Crystal & Symmetry & Case & measured & Method & Remark & V/N [Å^3/atom] \\
\hline
silver rhodium selenide AgRhSe₂ & #160 & - & - & r2SCAN & - & 20.8 \\
tin lead germanide SnPbGe₄ & #8 & - & - & SOGGA & - & 26.9 \\
PbB₂Se₄ & #97 & - & - & r2SCAN & - & 22.3 \\
Cd2Zn2S3Se & Cmm2 & +3.6% uniaxial strain along [010] & - & BEEF-vdW & - & 24.6 \\
rhodium palladium platinum oxide Rh₃Pd₂PtO₆ & #12 & - & - & r2SCAN & - & 12.0 \\
scandium oxide Sc₆O & #162 & at a pressure of 0.5 GPa & - & r2SCAN & - & 20.8 \\
AuLi intermetallic & #51 & - & - & r2SCAN & - & 15.1 \\
GaAlNSb & Cc & - & - & LDA & - & 17.4 \\
Y₃Zr₃Sb₂As₄ & #2 & - & - & PET-MAD-S 1.6 (machine-learned potential) & - & 23.7 \\
potassium lithium zirconium fluoride KLiZrF₆ & #149 & - & - & WC & - & 16.4 \\
K2SrSiO4 & I-42m & - & - & HSE06 & - & 17.0 \\
SnPbZn₂SeTe₃ & #6 & - & - & r2SCAN & - & 31.3 \\
MgCdZn4O6 & P3m1 & - & - & r²SCAN+D3(BJ) & - & 12.3 \\
ScCdNi₄ intermetallic & #216 & under uniaxial strain of -1% in the [001] direction & - & r2SCAN & - & 13.1 \\
sodium zinc tin telluride Na₂ZnSnTe₄ & #82 & - & - & HSE06 & - & 36.3 \\
Sr2ThLi2Te5 & C2/m & - & - & PBEsol & - & 31.3 \\
ordered W₀.₃₇₅Mo₀.₆₂₅ & #229 & - & - & PBEsol & - & 15.5 \\
Hf₂WPd intermetallic & #123 & under uniaxial strain of +4.5% in the [110] direction & - & PET-OMat-S (machine-learned potential) & - & 18.7 \\
RuCuAl₂ intermetallic & #160 & - & - & HISS & - & 13.8 \\
ordered NbSe₀.₂₅S₀.₇₅ & #187 & - & - & r2SCAN & - & 16.2 \\
Pb4SSe2Te & R3m & - & - & r2SCAN & - & 30.0 \\
Ca3STe2 & P-3m1 & - & - & PET-OMAD-S (machine-learned potential) & - & 27.9 \\
titanium niobium germanide TiNbGe & #139 & - & - & MS2 & - & 16.7 \\
ordered GaSb₀.₂As₀.₈ & #119 & - & - & HSE06 & - & 24.1 \\
rocksalt calcium oxide & - & (111) biaxial strain, ε = -1.6% & unstrained CaO (Fm-3m): volume = 13.95 Å³/atom (298 K, diffraction) & r²SCAN+D3(BJ)-ATM & - & 13.3 \\
RbK2Cu3P2 & R-3m & - & - & MACE-MPA-0 (machine-learned potential) & - & 24.7 \\
ordered MoSn₁.₅Ge₀.₅ & #42 & - & - & PBEsol & - & 19.4 \\
NiCuAl₂ intermetallic & #160 & - & - & EAM (force field) & doubtful: it relaxed to a cell whose proportions differ from the given one's by over 8% & 14.1 \\
SrZrO₂Te & #99 & - & - & PBEsol & - & 20.9 \\
tin lead silicide SnPb₅Si₂ & #82 & - & - & HSE12s & - & 34.3 \\
Pt₂Cu₂AsPS₄ & #8 & at a pressure of 4 GPa & - & HISS+SOC & - & 16.3 \\
rubidium lithium bismuth chloride RbLi₂BiCl₆ & #148 & - & - & AM05 & - & 29.3 \\